rhombohedral intermetallic Ba2IrCu (R3m) | DFT-r2SCAN | lattice parameter a: 4.389 angstrom | unit cell dimension c: 25.45 angstrom | mass per unit volume: 6.224 g/cm3 | mean NN distance: 2.887 angstrom | smallest first-neighbour distance of barium: 3.240 angstrom | longest Ba bond length in the first coordination shell: 3.242 angstrom
orthorhombic BaCu3O4 (barium copper oxide) (Cmmm) | DFT-r2SCAN | lattice parameter a: 5.508 angstrom | unit-cell edge length b: 10.97 angstrom | unit cell dimension c: 3.954 angstrom | mass per unit volume: 5.447 g/cm3 | mean NN distance: 2.029 angstrom | smallest first-neighbour distance of barium: 2.809 angstrom; vs lab value: a = 5.54, b = 10.97, c = 3.94 Å (diffraction, on the paper's own axes)
tetragonal intermetallic Mn3CoNi2 (P4/mmm) | DFT-PBEsol | lattice parameter a: 2.869 angstrom | unit cell dimension c: 8.488 angstrom | mass per unit volume: 8.109 g/cm3 | mean NN distance: 2.467 angstrom | mean bond length at the Co site for 8-fold coordination: 2.456 angstrom
Ta3Mo2Rh (P4/mmm) | DFT-r2SCAN | lattice parameter a: 3.216 angstrom | unit cell dimension c: 9.530 angstrom | mass per unit volume: 14.11 g/cm3 | mean NN distance: 2.753 angstrom
δ-gallium sesquioxide, P = 6 GPa | DFT-r2SCAN | lattice parameter a: 9.183 angstrom | mass per unit volume: 6.432 g/cm3 | mean NN distance: 1.922 angstrom | smallest first-neighbour distance of oxygen: 1.916 angstrom | longest O bond length in the first coordination shell: 2.019 angstrom | relative volume change: -2.607 %; vs lab value: Ga2O3 (Ia-3): a = 9.255 Å (film, X-ray diffraction); Ga2O3 (α, R-3c) at ambient pressure: density 6.44 g/cm³ (X-ray density)
tetragonal Au2BrI (P-42_1m) | r2SCAN+D3(BJ) | lattice parameter a: 4.243 angstrom | unit cell dimension c: 13.26 angstrom | mass per unit volume: 8.358 g/cm3 | mean NN distance: 2.519 angstrom | smallest first-neighbour distance of gold: 2.488 angstrom | longest Au bond length in the first coordination shell: 2.612 angstrom
MAX-phase Mo2GaC, biaxially strained by +1% in the (0001) plane | DFT-r2SCAN | lattice parameter a: 3.085 angstrom | unit cell dimension c: 12.95 angstrom | mass per unit volume: 8.513 g/cm3 | mean NN distance: 2.275 angstrom | smallest first-neighbour distance of gallium: 2.746 angstrom | longest Ga bond length in the first coordination shell: 3.085 angstrom; vs lab value: unstrained Mo2GaC (P63/mmc): a = 3.01, c = 13.18 Å (powder), density 8.79 g/cm³ (theoretical density from lattice parameters)
Ni2GeO6 (C2/m) | r2SCAN+rVV10 | lattice parameter a: 11.89 angstrom | unit-cell edge length b: 2.807 angstrom | unit cell dimension c: 5.519 angstrom | mass per unit volume: 5.259 g/cm3 | mean NN distance: 1.863 angstrom | β (conventional cell): 101.4 °
trigonal HfTiSSe3 (P3m1), P = 1.5 GPa | r2SCAN+rVV10 | lattice parameter a: 3.598 angstrom | unit cell dimension c: 11.81 angstrom | mass per unit volume: 6.209 g/cm3 | mean NN distance: 2.559 angstrom | mean distance between the titanium site and the 6 closest atoms: 2.557 angstrom
monoclinic ZnCdSe2 (zinc cadmium selenide) (Cm), P = 1 GPa | DFT-r2SCAN | lattice parameter a: 13.72 angstrom | unit-cell edge length b: 4.121 angstrom | unit cell dimension c: 7.228 angstrom | mass per unit volume: 5.535 g/cm3 | mean NN distance: 2.490 angstrom | mean distance between the zinc site and the 4 closest atoms: 2.454 angstrom
Mg2Cd2Hg2TeS5 (C2), -1.5% uniaxial strain along [010] | DFT-HSE06 | lattice parameter a: 6.004 angstrom | unit-cell edge length b: 17.39 angstrom | unit cell dimension c: 6.003 angstrom | mass per unit volume: 5.101 g/cm3 | mean NN distance: 2.530 angstrom | smallest first-neighbour distance of cadmium: 2.528 angstrom
Mg3ZnO4 (C2/m), at 6 GPa | DFT-r2SCAN | lattice parameter a: 9.778 angstrom | unit-cell edge length b: 2.952 angstrom | unit cell dimension c: 5.108 angstrom | mass per unit volume: 4.628 g/cm3 | mean NN distance: 2.076 angstrom | smallest first-neighbour distance of magnesium: 2.068 angstrom
Zr3AgZn2 (P4/mmm), +1.6% biaxial strain in the (001) plane | DFT-r2SCAN | lattice parameter a: 3.337 angstrom | unit cell dimension c: 10.28 angstrom | mass per unit volume: 7.434 g/cm3 | mean NN distance: 2.895 angstrom | smallest first-neighbour distance of silver: 2.984 angstrom | longest Ag bond length in the first coordination shell: 3.468 angstrom
In6AlAs6Sb (R3m) | DFT-r2SCAN | lattice parameter a: 4.319 angstrom | unit cell dimension c: 74.27 angstrom | mass per unit volume: 5.344 g/cm3 | mean NN distance: 2.620 angstrom | smallest first-neighbour distance of arsenic: 2.452 angstrom | longest As bond length in the first coordination shell: 2.648 angstrom
YZr2N3 (I4/mmm) | DFT-r2SCAN | lattice parameter a: 3.311 angstrom | unit cell dimension c: 14.01 angstrom | mass per unit volume: 6.774 g/cm3 | mean NN distance: 2.284 angstrom
trigonal SrMg2As2 (strontium magnesium arsenide) (P-3m1) | DFT-r2SCAN | lattice parameter a: 4.411 angstrom | unit cell dimension c: 7.419 angstrom | mass per unit volume: 3.800 g/cm3 | mean NN distance: 2.779 angstrom | mean bond length at the As site for 4-fold coordination: 2.680 angstrom
trigonal dimagnesium silicate (P-3m1), biaxially strained by +1% in the (0001) plane | DFT-r2SCAN | lattice parameter a: 5.998 angstrom | unit cell dimension c: 4.760 angstrom | mass per unit volume: 3.150 g/cm3 | mean NN distance: 1.772 angstrom | smallest first-neighbour distance of oxygen: 1.615 angstrom | longest O bond length in the first coordination shell: 1.656 angstrom; vs lab value: unstrained Mg2SiO4 (olivine, Pnma): density 3.22 g/cm³
tetragonal intermetallic Lu3Ru2In (P4/mmm) | DFT-r2SCAN | lattice parameter a: 3.379 angstrom | unit cell dimension c: 10.72 angstrom | mass per unit volume: 11.42 g/cm3 | mean NN distance: 2.911 angstrom | mean bond length at the Lu site for 13-fold coordination: 3.123 angstrom
orthorhombic intermetallic Ru2PtAl3 (Cmmm), P = 3 GPa | DFT-r2SCAN | lattice parameter a: 4.170 angstrom | unit-cell edge length b: 12.55 angstrom | unit cell dimension c: 3.049 angstrom | mass per unit volume: 9.954 g/cm3 | mean NN distance: 2.558 angstrom | smallest first-neighbour distance of aluminum: 2.546 angstrom
rhombohedral Cs3TlF4 (cesium thallium fluoride) (R3m), biaxially strained by +1% in the (0001) plane | DFT-HSE06 | lattice parameter a: 8.630 angstrom | unit cell dimension c: 10.29 angstrom | mass per unit volume: 5.097 g/cm3 | mean NN distance: 2.724 angstrom | smallest first-neighbour distance of thallium: 2.430 angstrom | longest Tl bond length in the first coordination shell: 2.430 angstrom
cubic La3YO (lanthanum yttrium oxide) (Pm-3m), P = 1 GPa | DFT-r2SCAN | lattice parameter a: 5.161 angstrom | mass per unit volume: 6.300 g/cm3 | mean NN distance: 2.794 angstrom | smallest first-neighbour distance of oxygen: 2.581 angstrom | longest O bond length in the first coordination shell: 2.581 angstrom | relative volume change: -1.831 %
ScPtPdZn (I-4m2) | DFT-r2SCAN | lattice parameter a: 4.127 angstrom | unit cell dimension c: 7.336 angstrom | mass per unit volume: 10.95 g/cm3 | mean NN distance: 2.761 angstrom
tetragonal ruthenia (P4_2/mnm), biaxially strained by -2.25% in the (001) plane | DFT-r2SCAN | lattice parameter a: 4.380 angstrom | unit cell dimension c: 3.157 angstrom | mass per unit volume: 7.299 g/cm3 | mean NN distance: 1.905 angstrom | smallest first-neighbour distance of ruthenium: 1.905 angstrom | longest Ru bond length in the first coordination shell: 1.978 angstrom; vs lab value: unstrained RuO2 (P42/mnm): a = 4.497, c = 3.105 Å (diffraction); unstrained RuO2 (rutile, P42/mnm): density 6.97 g/cm³
triclinic KSnS3 (potassium tin sulfide) (P-1), biaxially strained by -4.5% in the (001) plane | DFT-r2SCAN | lattice parameter a: 6.341 angstrom | unit-cell edge length b: 6.398 angstrom | unit cell dimension c: 7.815 angstrom | mass per unit volume: 3.163 g/cm3 | mean NN distance: 2.523 angstrom | smallest first-neighbour distance of sulfur: 2.089 angstrom
tetragonal Cu2CrS4 (copper chromium sulfide) (P-42m) | r2SCAN+rVV10 | lattice parameter a: 5.207 angstrom | unit cell dimension c: 5.124 angstrom | mass per unit volume: 3.673 g/cm3 | mean NN distance: 2.160 angstrom | smallest first-neighbour distance of chromium: 2.125 angstrom | longest Cr bond length in the first coordination shell: 2.125 angstrom
orthorhombic LuScTe2BrCl (Pmm2), biaxially strained by +1.5% in the (001) plane | HSE06+D3 | lattice parameter a: 4.070 angstrom | unit-cell edge length b: 5.993 angstrom | unit cell dimension c: 8.047 angstrom | mass per unit volume: 4.995 g/cm3 | mean NN distance: 2.760 angstrom | smallest first-neighbour distance of lutetium: 2.761 angstrom
orthorhombic intermetallic Ta2AuZn (Cmm2) | DFT-r2SCAN | lattice parameter a: 3.652 angstrom | unit-cell edge length b: 4.299 angstrom | unit cell dimension c: 8.550 angstrom | mass per unit volume: 15.44 g/cm3 | mean NN distance: 2.755 angstrom
HgF (I4/mmm) | r2SCAN+rVV10 | lattice parameter a: 3.592 angstrom | mass per unit volume: 10.26 g/cm3; vs lab value: a = 3.66, c = 10.9 Å (diffraction), density 8.73 g/cm³
tetragonal intermetallic Ta8Pd (I4/mmm), P = 3 GPa | DFT-r2SCAN | lattice parameter a: 9.640 angstrom | unit cell dimension c: 3.368 angstrom | mass per unit volume: 16.49 g/cm3 | mean NN distance: 2.821 angstrom | mean distance between the tantalum site and the 14 closest atoms: 3.016 angstrom
2H-silver aluminium oxide | DFT-PBEsol | lattice parameter a: 2.882 angstrom | unit cell dimension c: 12.18 angstrom | mass per unit volume: 6.324 g/cm3 | mean NN distance: 1.962 angstrom; vs lab value: a = 2.896, c = 12.219 Å (diffraction)
orthorhombic intermetallic BeZr (Cmcm) | DFT-r2SCAN | lattice parameter a: 3.353 angstrom | unit-cell edge length b: 10.24 angstrom | unit cell dimension c: 3.777 angstrom | mass per unit volume: 5.135 g/cm3 | mean NN distance: 2.469 angstrom
cubic Cu3AsSe4 (P-43m) | DFT-r2SCAN | lattice parameter a: 5.557 angstrom | mass per unit volume: 5.628 g/cm3 | mean NN distance: 2.394 angstrom; vs lab value: Cu3AsSe4 (sphalerite): density 5.61 g/cm³ (experimental)